First-principles data

| formula | space group | case | functional | remark | result | lab value |
|---|---|---|---|---|---|---|
| MgCu$_2$GeTe$_4$ | I$\bar{4}$2m | under 2 GPa | HISS | - | calculated E$_{gap}$ 1.35 eV | - |
| TiWCu | I4mm | in the TiWAl lattice | DFT-r2SCAN | - | calculated E$_{gap}$ 0.00 eV | - |
| SrAg$_2$S$_2$ | P$\bar{3}$m1 | - | DFT-PBEsol | - | atomic volume 21.3 Å³/atom | - |
| SiGe | P3m1 | under 1.5 GPa | DFT-PBEsol | without LO-TO splitting | highest phonon wavenumber at q = 0 (without LO–TO splitting) 414 1/cm | Si0.5Ge0.5 (diamond-type random alloy, Fd-3m): highest zone-centre phonon = 490 cm⁻¹ (film, 300 K, Raman scattering) |
| LiRhS$_2$ | P$\bar{3}$m1 | under +4.5% shear between [0001] and [1$\bar{1}$00] | PET-MAD-S 1.6+D3(BJ) (machine-learned potential) | - | total energy per atom referenced to zero strain 3.392 meV atom⁻¹; shear stress σ$_s$ 1.573 GPa | - |
| MgIn$_2$GeN$_4$ | I$\bar{4}$2m | (100)-plane biaxial strain: -0.5% | PET-OMAD-S (machine-learned potential) | - | atomic volume 13.5 Å³/atom | - |
| Sr$_3$Sc$_2$O$_5$S | P4/mmm | (001)-plane biaxial strain: +2.25% | r²SCAN+D3(BJ) | - | total energy per atom referenced to zero strain 12.09 meV atom⁻¹; mean biaxial stress (tension positive) 5.254 GPa | - |
| Mg$_2$GaSbN$_4$ | Pmn2$_1$ | - | r²SCAN+D3(BJ) | - | average electronic part of the relative permittivity 5.144; long-wavelength index of refraction (isotropic average) 2.268 | - |
| SrHfP2O8 | P-3m1 | - | DFT-PBEsol | - | C13 30.65 GPa; C33 94.18 GPa; C44 48.84 GPa; Poisson's ratio from the Hill-averaged bulk and shear moduli 0.256; polycrystalline longitudinal sound velocity 5.460 km/s; speed of sound (shear waves, polycrystal) 3.128 km/s | - |
| TiV2C2 | Immm | - | DFT-HSE06 | - | compression modulus 225 GPa | - |
| FeSi-type RuSi | P213 | +1% uniaxial strain along [110] | DFT-HSE06 | - | calculated E$_{gap}$ 0.71 eV | unstrained RuSi (P213): band gap = 0.26 eV (electrical transport) |
| TiVCo$_2$As$_2$ | P$\bar{4}$m2 | - | PET-OMat-S (machine-learned potential) | - | formation energy from the elements -0.61 eV atom⁻¹ | - |
| Rb$_2$ZnO$_2$ | Ibam | - | DD-RSH-CAM | - | calculated smallest direct gap 5.486 eV | - |
| MgHg$_2$Zn$_3$Te$_6$ | P3m1 | - | DFT-HSE06 | - | lattice parameter a 4.473 angstrom; unit-cell parameter c 22.09 angstrom; theoretical density 6.019 g/cm^3; mean nearest-neighbor separation 2.715 angstrom; shortest Hg nearest-neighbour distance 2.799 angstrom; longest Hg–neighbour distance in the first coordination sphere 2.821 angstrom | - |
| Cu$_3$Si$_2$ | R$\bar{3}$m | under +2.25% shear between [0001] and [1$\bar{1}$00] | TM | - | D(E) averaged from about 0.2 eV below to about 0.2 eV above E$_F$ 0.267 states/eV per atom | - |
| CdAl$_4$Sb$_4$S | R3m | - | DFT-PBEsol | - | direction-averaged hole mass m$_h$ (harmonic mean) 0.193 m_0 | - |
| 10H-SiC | P3m1 | at 16 GPa | PET-MAD-S 1.6 (machine-learned potential) | - | atomic volume 9.7 Å³/atom | SiC (P3m1) at ambient pressure: volume = 10.34 Å³/atom (diffraction) |
| Zr$_3$GeO$_8$ | Pmmm | - | DFT-HSE06 | - | calculated E$_{gap}$ 3.10 eV | - |
| Cs$_4$TlF$_5$ | I4 | - | PET-MAD-S 1.6 (machine-learned potential) | - | atomic volume 26.0 Å³/atom | - |
| Mg$_2$NiN$_2$ | C2/m | (001)-plane biaxial strain: +3% | PET-MAD-S 1.6 (machine-learned potential) | without LO-TO splitting | highest phonon wavenumber at q = 0 (without LO–TO splitting) 712 1/cm | - |
| Ge$_2$S$_3$Se | Pm | - | r²SCAN+rVV10 | - | ⟨d$_{NN}$⟩ (Ge site, 6-fold coordination) 2.443 angstrom | - |
| YSbO$_4$ | I4$_1$/amd | - | DFT-r2SCAN | - | direction-averaged hole mass m$_h$ (harmonic mean) 1.812 m_0 | - |
| P2OS2 | Cmc21 | on the lattice of As2OS2 | r²SCAN+D3(BJ) | - | mean nearest-neighbor separation 1.920 angstrom; mean first-shell distance at the P site 2.274 angstrom | - |
| InAl$_4$Sb$_5$ | Imm2 | - | PET-OMat-S (machine-learned potential) | - | atomic volume 31.4 Å³/atom | - |
| Cu$_3$Au$_2$Sn | C2/m | - | DFT-r2SCAN | - | formation energy from the elements 0.00 eV atom⁻¹ | - |
| Ca2AgGa | Fm-3m | - | DFT-HSE06 | - | D(E) averaged from about 0.2 eV below to about 0.2 eV above E$_F$ 0.516 states/eV per atom; average v$_F$ 7.845 10⁵ m/s; isotropic shear modulus μ (Hill approximation) 21.76 GPa; aggregate Young's modulus Y (VRH) 54.81 GPa; C11 52.91 GPa; C12 30.49 GPa | - |
| Sc$_3$Al | Pm$\bar{3}$m | - | SevenNet-0 (machine-learned potential) | - | atomic volume 21.7 Å³/atom | - |
| Ba4AsSe2I | P2/m | - | DFT-r2SCAN | - | formation energy from the elements -2.05 eV atom⁻¹ | - |
| MgAgInTe$_3$ | Cm | - | optPBE-vdW | - | compression modulus 35 GPa | - |
| Cu2STe | R3m | - | PET-MAD-S 1.6 (machine-learned potential) | - | isotropic shear modulus μ (Hill approximation) 15.28 GPa; aggregate Young's modulus Y (VRH) 42.87 GPa; C11 88.90 GPa; C12 62.56 GPa; C13 62.18 GPa; C33 116.7 GPa | - |
| AuCuAl$_2$O$_4$ | P$\bar{6}$m2 | in the AuCuGa$_2$O$_4$ lattice | DFT-PBEsol | - | calculated smallest direct gap 1.966 eV | - |
| Ge4SnTe5 | Immm | - | DFT-r2SCAN | - | theoretical density 6.264 g/cm^3; mean nearest-neighbor separation 2.976 angstrom; lattice parameter a 4.274 angstrom; b 6.063 angstrom; unit-cell parameter c 21.43 angstrom; ⟨d$_{NN}$⟩ (Ge site, 6-fold coordination) 3.012 angstrom | - |